DFT results

When TaW5Rh2 (space group P-4m2) is calculated with r²SCAN+SOC, the calculated band gap is 0.0 eV. When ordered Sr0.5Ba0.5Br (space group R-3m) is calculated with r²SCAN, the calculated band gap is 0.0 eV. When ordered Al0.25Ga0.75P0.25As0.25Sb0.5 (space group Pm) is calculated with HSE03, the calculated band gap is 0.6 eV. We ran PBE0 on Cs2Mg2Au2Se3S (space group Cm) and found that its calculated band gap is 3.8 eV. When Pt7Ni2 (space group P-31m) (at 5 GPa) is calculated with DFT-LDA, the calculated band gap is 0.0 eV. When tin dibromide (space group C2/m) (+0.75% uniaxial strain parallel to [100]) is calculated with HSE, the calculated band gap is 2.5 eV. In the lab, unstrained SnBr2 (Pnma) shows a band gap of 3.4 eV (powder, 300 K, diffuse reflectance). We ran HSE on BaCaOTe (space group P63mc) and found that its calculated band gap is 3.1 eV. When SrAuP (space group P-6m2) is calculated with HSE, the calculated band gap is 0.0 eV. When RbInF2Cl2 (space group P4/mmm) (fixed CsInF2Cl2 cell) is calculated with TM, the calculated band gap is 3.5 eV. When LiHg2TlTe2Se2 (space group C2) is calculated with HISS+SOC, the calculated band gap is 0.7 eV. We ran HSE03 on MgHfIrAl (space group F-43m) and found that its calculated band gap is 1.4 eV. We ran r²SCANh on ordered In0.5Ga0.5S0.5Se0.5 (space group Pm) and found that its calculated band gap is 1.9 eV.